1. hexagonal diamond Si [P63/mmc], (10-10) surface, 6.7 Å film, hydrogen-capped: PBE0@PBE (remark: doubtful: differences from other cells or methods may come from unequal k-meshes, smearings or other settings) electron affinity (EA) 2.99 eV
2. rhombohedral Ba2 Br1 Cu1 O2 [R-3m], neutral Ba vacancy, 24-site supercell: PBEsol calculated widest gap in the density of states around E_F 2.506 eV, calculated ε(lowest unoccupied) − ε(highest occupied) 0.106 eV
3. Mn2NiSi [I-4m2]: PBEsol (remark: doubtful) magnetic moment per atom 0.10 μ_B/atom
4. hexagonal Ca1 Cu5 [P6/mmm]: PBE DOS within ~0.4 eV of E_F 0.406 states/eV per atom
5. monoclinic Al2 Ga2 O8 Si1 [C2/m], neutral O vacancy (next to 1 Ga and 2 Si), 26-atom supercell, elemental reference states: PBE+D3 (remark: doubtful: it includes the strain energy of another functional's geometry) E_f 4.27 eV
6. orthorhombic Hf1 O6 Pb2 Ti1 [Pmm2], Cl-for-O substitution (next to 1 Hf and 1 Ti), doped with 16.7% chlorine: PBE calculated ε(lowest unoccupied) − ε(highest occupied) 0.000 eV
7. rhombohedral Al2 C1 S1 [R3m], (11-20) surface, slab thickness = 6.9 Å: HSEsol calculated bandgap energy 1.88 eV
8. orthorhombic Ag1 Au2 [Immm], neutral Ag vacancy, 27-atom cell, Ag-rich growth conditions: PBE (remark: doubtful: it includes the strain energy of another functional's geometry) E_f 0.77 eV
9. ThTi2O6 [C2/m]: r²SCAN a-axis length 9.851 angstrom, length of lattice vector b 3.822 angstrom, cell length c 7.050 angstrom, density ρ 6.066 g/cm3, average nearest-neighbour interatomic distance 1.937 angstrom, lattice parameter β (conventional cell) 119.1 degrees; vs experiment: a = 9.822, b = 3.824, c = 7.036 Å (on the paper's own axes), density 6.13 g/cm³ (synthetic, calcined hydroxides, X-ray diffraction)
10. orthorhombic germanium monosulfide, nanosheet, 1 monolayer: HSE06@PBE IP 5.31 eV; vs experiment: GeS (orthorhombic (GeS-type, Pnma)): ionisation energy 5.7 eV (photoemission)
11. palladium (Pd), (111) surface, slab thickness = 6.7 Å: PBEsol calculated bandgap energy 0.00 eV; vs experiment: bulk Pd (Fm-3m): band gap 0 eV (a metal, no gap)
12. indium nitride (InN), neutral N interstitial, 36-site supercell: PBE (remark: doubtful: the moment doesn't fit the electron count, so bands are partly filled on this k-mesh) total magnetic moment per cell 1.548 Bohr magnetons, maximum local spin moment 0.290 Bohr magnetons
13. orthorhombic Al1 Ga1 Hf1 Sc1 [Imma]: PBE V/N 18.9 Å3/atom
14. trigonal Al1 Ga1 N1 P1 [P3m1], (11-20) surface, slab thickness = 7.0 Å: r²SCAN (remark: doubtful: it includes the strain energy of another functional's geometry) surface formation energy 0.53 J/m^2
15. orthorhombic Cu1 Ni2 Sn1 [Amm2], Ge-for-Sn substitution (site 1 of 2), substituted fraction x = 1/8: r²SCAN (remark: doubtful: it includes the strain energy of another functional's geometry) energy of substitution -0.05 eV
16. orthorhombic C1 N4 Ti4 V1 [Immm], (001) surface, slab thickness = 7.4 Å: PBEsol DOS within ~0.2 eV of E_F 0.589 states/eV per atom
17. monoclinic tungsten diarsenide (WAs2) [C2/m], (100) surface, slab thickness = 12.0 Å: PBE work function 4.62 eV
18. beta-NaFeO2-type lithium indium diselenide, neutral In vacancy, 32-site supercell: HSEsol calculated widest gap in the density of states around E_F 1.467 eV, calculated ε(lowest unoccupied) − ε(highest occupied) 0.660 eV, total magnetic moment per cell 1 Bohr magnetons, maximum local spin moment 0.275 Bohr magnetons; vs experiment: undoped LiInSe2 (Pna21): band gap 2.83 eV (300 K, UV-vis-NIR transmission)
19. orthorhombic In2 N3 Y1 [Immm], (001) surface, slab thickness = 10.0 Å: PBE average nearest-neighbour interatomic distance 2.269 angstrom, film thickness (nucleus to nucleus) 8.233 angstrom, shortest interatomic distance d_min 2.244 angstrom
20. Bi1 Sb1 Se3, neutral Se vacancy (next to 2 Bi and 1 Sb) in a sheet, 20-site supercell: HSE06@PBE calculated widest gap in the density of states around E_F 0.597 eV, calculated ε(lowest unoccupied) − ε(highest occupied) 0.597 eV
21. CdZnSSe [R3m]: PBE0@PBE calculated minimum direct band gap 2.875 eV; vs experiment: Cd0.5Zn0.5S0.5Se0.5 (wurtzite, P63mc): band gap 2.45 eV (film, 300 K, optical transmission)
22. MnP-type vanadium arsenide: MACE-MPA-0 (machine-learned potential) V/N 15.2 Å3/atom
23. trigonal yttrium fluoride (YF3) [P-3m1], (10-10) surface, slab thickness = 13.6 Å: PBEsol average nearest-neighbour interatomic distance 2.202 angstrom, film thickness (nucleus to nucleus) 12.33 angstrom, shortest interatomic distance d_min 2.156 angstrom
24. cubic Au1 Lu1 Sn1 [F-43m]: PBE a-axis length 6.660 angstrom, density ρ 11.03 g/cm3, average nearest-neighbour interatomic distance 2.884 angstrom, shortest interatomic distance d_min 2.884 angstrom; vs experiment: a = 6.565 Å (X-ray diffraction)